Calculated properties

PBEsol+D3(BJ) gives chalcopyrite CuGaTe2 (space group I-42d) an average volume per atom of 26 Å³ per atom.
DFT-PBEsol gives Ta2Ru2PtCo3 (space group C2/m, #12) a density of states within about 0.2 eV of the Fermi energy of 0.981 states/eV per atom.
SCAN predicts that ordered Mg2Ge0.5Si0.5O4 (space group F-43m, #216) has a conduction-band effective mass of 0.38 m_e.
DFT-PBE predicts that InAl3O6 (space group Cm) has a hole effective mass (harmonic mean over directions) of 2.857 m_e.
DFT-PBE gives Ru (space group Fm-3m, #225) a c44 of 246.1 GPa, a ν (Hill average) of 0.246, a polycrystalline P-wave velocity of 6.793 km/s, a S-wave velocity of the polycrystalline material of 3.941 km/s and a Θ_D (elastic) of 540.8 K. In experiments on Ru (A3, P63/mmc), the Debye temperature is 580 K. In experiments on Ru (P63/mmc), the transverse speed of sound is 3668 m/s (polycrystal, 293 K). In experiments on Ru (hcp, P63/mmc), the Poisson's ratio is 0.25 (298 K, annealed) and the longitudinal speed of sound is 6530 m/s (293 K).
DFT-PBE predicts that Pb3SiSe (space group P3m1) has a D_calc of 7.676 g/cm³, an average nearest-neighbor distance of 2.883 angstrom, an a of 4.316 angstrom and a unit-cell edge length c of 9.769 angstrom.
GFN1-xTB (tight binding) gives MnP-type NiSi (space group Pnma, #62) (+1% strain along [010], no Poisson relaxation) (remark: doubtful: it relaxed to a cell whose proportions differ from the given one's by over 8%) an energy difference ΔE with respect to the unstrained lattice of 0.638 meV atom⁻¹ and a uniaxial stress σ (positive in tension) of 1.018 GPa.
DFT-PBE gives tetragonal WSi2 (space group I4/mmm, #139) (-2.4% (001) biaxial strain) (remark: without LO-TO splitting) a highest-frequency Γ mode without LO–TO splitting of 431 cm-1. In experiments on WSi2 (I4/mmm), the highest zone-centre phonon is 450 cm⁻¹ (film, Raman scattering).